formula & space group & case & theory & result & measured \\
\hline
wurtzite ZnS & P6$_3$mc, no. 186 & - & CHGNet 0.3.0 (machine-learned potential) & atomic volume 20.3 Å³/atom & volume 19.81 Å³/atom (diffraction) \\
SnGeO4 & P21/c & +1% biaxial strain in the (001) plane & DFT (PBE) & distance from Ge to its farthest first-shell neighbor 2.011 angstrom; strain perpendicular to the (001) plane -0.682 % & - \\
vanadium iron cobalt germanide (VFeCoGe) & F$\bar{4}$3m, no. 216 & -2.25% strain along [111], no Poisson relaxation & DFT (PBE) & electronic DOS in a window of about ±0.2 eV centered on the Fermi energy 0.500 states/eV per atom; mean Fermi speed 1.932 10⁵ m/s; spin polarization near E$_F$ 83.69 %; maximum spin magnetic moment on a single atom 1.072 Bohr magnetons; total energy per atom referenced to zero strain 7.677 meV atom⁻¹; axial stress under uniaxial loading (tensile positive) -9.030 GPa & - \\
cubic antiperovskite Ba$_3$NAs & - & +1% strain along [111], no Poisson relaxation & PET-OMat-S (machine-learned potential) & lowest zone-center optical phonon frequency (negative if imaginary) -136.3 cm⁻¹ & - \\
hafnium niobium titanium carbide (Hf$_2$NbTi$_3$C$_6$) & C2/m, no. 12 & - & DFT (PBE) & calculated band gap 0.00 eV & - \\
hexagonal BaVS$_3$ & P6$_3$/mmc, no. 194 & - & MACE-MPA-0 (machine-learned potential) & formation energy from the elements -1.36 eV atom⁻¹ & - \\
PtCdPb intermetallic & P$\bar{4}$3m, no. 215 & - & SevenNet-l3i5 (machine-learned potential) & formation energy from the elements -0.21 eV atom⁻¹ & - \\
GeSi$_3$C$_3$Sn & P3m1, no. 156 & uniaxial strain ε = +0.8% along [11$\bar{2}$0] & DFT (PBE) & atomic volume 14.4 Å³/atom & - \\